{"formula": "tetragonal FeGa₃", "sg": "P4₂/mnm, no. 136", "case": "Hg_{Ga} (3-fold site), 1 out of 24", "xc": "DFT-r2SCAN", "remark": "doubtful: the cells may be in different spin or electronic states, so their differences needn't come from the stated change", "theoretical maximum bandgap in the neighbourhood of the Fermi energy [eV]": 0.325, "theoretical E_LUMO − E_HOMO [eV]": 0.325}
{"formula": "tetragonal Cs₅AuO₂Se", "sg": "P4/mmm, no. 123", "case": "Zn_{Au}, 1 out of 4", "xc": "DFT-r2SCAN", "remark": "doubtful: the moment doesn't fit the electron count, so bands are partly filled on this k-mesh", "theoretical maximum bandgap in the neighbourhood of the Fermi energy [eV]": 1.186, "theoretical E_LUMO − E_HOMO [eV]": 0.000}
{"formula": "bridgmanite (MgSiO₃)", "case": "Sn_{Si}, dopant: Sn, 12.5%", "xc": "DD-r²SCANH", "theoretical maximum bandgap in the neighbourhood of the Fermi energy [eV]": 8.908, "theoretical E_LUMO − E_HOMO [eV]": 8.908, "experiment": "undoped MgSiO3 (enstatite, Pbca): band gap = 8.8 eV (300 K, normal-incidence specular reflectance)"}
{"formula": "tetragonal Sr₈AuP₅", "sg": "I4̄, no. 82", "case": "Va_{Sr} (q = 0) (site 1 of 2), 28-atom host supercell", "xc": "DD-RSH-CAM", "theoretical maximum bandgap in the neighbourhood of the Fermi energy [eV]": 0.912, "total spin magnetic moment of the cell [μB]": 2, "largest on-site spin moment [μB]": 0.254}
{"formula": "MgCdZn6O8", "sg": "Pm", "xc": "DD-r²SCANH", "theoretical maximum bandgap in the neighbourhood of the Fermi energy [eV]": 3.272, "theoretical E_LUMO − E_HOMO [eV]": 3.272}
{"formula": "triclinic ordered BaAl₄Se₀.₅S₆.₅", "sg": "P1, no. 1", "xc": "DD-RSH-CAM", "theoretical maximum bandgap in the neighbourhood of the Fermi energy [eV]": 4.724, "theoretical E_LUMO − E_HOMO [eV]": 4.724}
{"formula": "breyite (CaSiO₃)", "sg": "P1̄, no. 2", "case": "Pb_{Si} (site 2 of 3), 1 out of 6", "xc": "DFT-PBEsol", "theoretical maximum bandgap in the neighbourhood of the Fermi energy [eV]": 2.405, "theoretical E_LUMO − E_HOMO [eV]": 2.405}
{"formula": "MgCu2GeTe4", "sg": "I-42m", "case": "Ag substituting for Cu, 1 in 10", "xc": "B3LYP", "theoretical maximum bandgap in the neighbourhood of the Fermi energy [eV]": 1.286, "theoretical E_LUMO − E_HOMO [eV]": 1.286}
{"formula": "hexagonal ordered In₁.₅Al₀.₅O₃", "sg": "P6̄m2, no. 187", "case": "N_{O} (next to 4 In), 1 out of 18", "xc": "CAM-B3LYP", "theoretical maximum bandgap in the neighbourhood of the Fermi energy [eV]": 4.627, "theoretical E_LUMO − E_HOMO [eV]": 4.627, "total spin magnetic moment of the cell [μB]": 1, "largest on-site spin moment [μB]": 0.709}
{"formula": "α-MoO₃", "sg": "Pnma, no. 62", "xc": "DFT (LDA)", "theoretical maximum bandgap in the neighbourhood of the Fermi energy [eV]": 1.915, "theoretical E_LUMO − E_HOMO [eV]": 1.915, "experiment": "band gap = 3.05 eV (orthorhombic layer structure, Pbnm, 298 K)"}
{"formula": "monoclinic Lu₂AlNbO₇", "sg": "Cm, no. 8", "case": "Nbᵢ (q = 0), 33-atom host supercell", "xc": "RS-DDH", "theoretical maximum bandgap in the neighbourhood of the Fermi energy [eV]": 3.391, "theoretical E_LUMO − E_HOMO [eV]": 2.781, "total spin magnetic moment of the cell [μB]": 1, "largest on-site spin moment [μB]": 0.415}
{"formula": "InGa4Al2P7", "sg": "R3m", "case": "neutral Ga-on-P antisite (site 4 of 7), 42-atom cell", "xc": "DFT-HSE06", "remark": "doubtful: the moment doesn't fit the electron count, so bands are partly filled on this k-mesh", "theoretical maximum bandgap in the neighbourhood of the Fermi energy [eV]": 0.913, "theoretical E_LUMO − E_HOMO [eV]": 0.000, "total spin magnetic moment of the cell [μB]": 1, "largest on-site spin moment [μB]": 0.153}
{"formula": "monoclinic ordered Sc₀.₂₅In₀.₅Al₀.₂₅N", "sg": "P2/m, no. 10", "case": "Sc_{In} (q = 0) (site 1 of 2), 32-atom host supercell", "xc": "DFT-r2SCAN", "theoretical maximum bandgap in the neighbourhood of the Fermi energy [eV]": 1.841, "theoretical E_LUMO − E_HOMO [eV]": 1.841}
{"formula": "Sc4Al3N7", "sg": "C2/m", "case": "neutral Al vacancy (site 2 of 2), 42-atom cell", "xc": "HISS", "remark": "doubtful: the moment doesn't fit the electron count, so bands are partly filled on this k-mesh", "theoretical maximum bandgap in the neighbourhood of the Fermi energy [eV]": 1.294, "theoretical E_LUMO − E_HOMO [eV]": 0.000, "total spin magnetic moment of the cell [μB]": 2.5, "largest on-site spin moment [μB]": 0.629}
{"formula": "wurtzite GaP", "sg": "P63mc", "case": "V substituting for Ga, 1 in 18", "xc": "DFT-HSE06", "theoretical maximum bandgap in the neighbourhood of the Fermi energy [eV]": 1.825, "theoretical E_LUMO − E_HOMO [eV]": 1.825, "total spin magnetic moment of the cell [μB]": 2, "largest on-site spin moment [μB]": 1.869, "experiment": "GaP (P63mc): band gap = 2.19 eV (nanostructure, film, 10 K, photoluminescence excitation)"}
{"formula": "tetragonal Na₅CuO₂S", "sg": "P4/mmm, no. 123", "xc": "DFT-HSE06", "theoretical maximum bandgap in the neighbourhood of the Fermi energy [eV]": 3.157, "theoretical E_LUMO − E_HOMO [eV]": 3.157}
{"formula": "LiO₂Cl", "case": "two-dimensional (2D) nanosheet", "xc": "DFT-HSE06", "theoretical maximum bandgap in the neighbourhood of the Fermi energy [eV]": 5.485, "theoretical E_LUMO − E_HOMO [eV]": 5.485}
{"formula": "orthorhombic ordered In₀.₈Ga₀.₂As₀.₈Sb₀.₂", "sg": "Imm2, no. 44", "case": "Ga_{In} (q = 0) (site 1 of 4), 30-atom host supercell", "xc": "PBE0", "theoretical maximum bandgap in the neighbourhood of the Fermi energy [eV]": 0.669, "theoretical E_LUMO − E_HOMO [eV]": 0.669}
{"formula": "rock-salt MgSe", "sg": "Fm3̄m, no. 225", "xc": "DFT-HSE06", "theoretical maximum bandgap in the neighbourhood of the Fermi energy [eV]": 2.662, "theoretical E_LUMO − E_HOMO [eV]": 2.662, "experiment": "MgSe (zinc blende, F-43m): band gap = 4.05 eV (300 K)"}
{"formula": "monoclinic TiSi₄C₅", "sg": "Cm, no. 8", "xc": "DFT-HSE06", "theoretical maximum bandgap in the neighbourhood of the Fermi energy [eV]": 2.258, "theoretical E_LUMO − E_HOMO [eV]": 2.258}
{"formula": "AlAsSiS", "case": "In substituting for Al in a sheet, 1 in 12", "xc": "HSE12s", "theoretical maximum bandgap in the neighbourhood of the Fermi energy [eV]": 2.521, "theoretical E_LUMO − E_HOMO [eV]": 2.521}
{"formula": "ordered W₀.₂Mo₀.₈S₀.₈Se₁.₂", "case": "As_{S} (site 4 of 4) in a sheet, dopant: As, 12.5%", "xc": "HISS", "remark": "doubtful: a hybrid seldom loses a moment, so this one has probably kept a false state from its start", "theoretical maximum bandgap in the neighbourhood of the Fermi energy [eV]": 1.819, "theoretical E_LUMO − E_HOMO [eV]": 0.000, "total spin magnetic moment of the cell [μB]": 0.000, "largest on-site spin moment [μB]": 0.141}
{"formula": "alpha-PbO2-type SnO₂", "sg": "Pbcn, no. 60", "case": "Ti_{Sn}, 1 out of 8", "xc": "DFT-r2SCAN", "theoretical maximum bandgap in the neighbourhood of the Fermi energy [eV]": 2.601, "theoretical E_LUMO − E_HOMO [eV]": 2.601, "experiment": "SnO2 (Pbcn): band gap = 3.74 eV (film, optical transmission)"}
{"formula": "monoclinic WCl₃Br", "sg": "C2/m, no. 12", "case": "Se_{Br}, 1 out of 6", "xc": "HSE06+D3(BJ)", "remark": "doubtful", "theoretical maximum bandgap in the neighbourhood of the Fermi energy [eV]": 0.793, "total spin magnetic moment of the cell [μB]": 1}
{"formula": "cubic K₂SiH₆", "sg": "Fm3̄m, no. 225", "xc": "DFT-HSE06", "theoretical maximum bandgap in the neighbourhood of the Fermi energy [eV]": 3.093, "theoretical E_LUMO − E_HOMO [eV]": 3.093}
{"formula": "tetragonal CuHg₂GaSe₄", "sg": "I4̄2m, no. 121", "case": "Cd_{Hg}, 1 out of 8", "xc": "DFT-HSE06", "theoretical maximum bandgap in the neighbourhood of the Fermi energy [eV]": 0.566, "theoretical E_LUMO − E_HOMO [eV]": 0.566}
{"formula": "monoclinic CoTeBr", "sg": "C2/m, no. 12", "xc": "DD-RSH-CAM", "theoretical maximum bandgap in the neighbourhood of the Fermi energy [eV]": 1.489, "theoretical E_LUMO − E_HOMO [eV]": 1.489}
{"formula": "monoclinic ordered Mg₀.₄Cd₀.₄Zn₀.₂Te", "sg": "Cm, no. 8", "xc": "DFT-HSE06", "theoretical maximum bandgap in the neighbourhood of the Fermi energy [eV]": 1.957, "theoretical E_LUMO − E_HOMO [eV]": 1.957}
{"formula": "monoclinic ordered Mg₀.₇₅Zn₀.₂₅O", "sg": "C2/c, no. 15", "case": "Va_{O} (q = 0) (next to 4 Mg and 2 Zn), 32-atom host supercell", "xc": "DFT-PBEsol", "theoretical maximum bandgap in the neighbourhood of the Fermi energy [eV]": 2.153, "theoretical E_LUMO − E_HOMO [eV]": 2.153}
{"formula": "orthorhombic KSrBrI₂", "sg": "Cmcm, no. 63", "case": "K_{Sr} (q = 0), 30-atom host supercell", "xc": "DFT-HSE06", "theoretical maximum bandgap in the neighbourhood of the Fermi energy [eV]": 4.362, "total spin magnetic moment of the cell [μB]": 1, "largest on-site spin moment [μB]": 0.168}
{"formula": "tetragonal GaAl₂AsSb₂", "sg": "I4̄m2, no. 119", "case": "Si_{Ga}, 1 out of 5", "xc": "SCAN+rVV10", "theoretical maximum bandgap in the neighbourhood of the Fermi energy [eV]": 0.546, "theoretical E_LUMO − E_HOMO [eV]": 0.000}
{"formula": "hexagonal La₃AgSiSe₇", "sg": "P6₃, no. 173", "xc": "DFT-HSE06", "theoretical maximum bandgap in the neighbourhood of the Fermi energy [eV]": 2.522, "theoretical E_LUMO − E_HOMO [eV]": 2.522}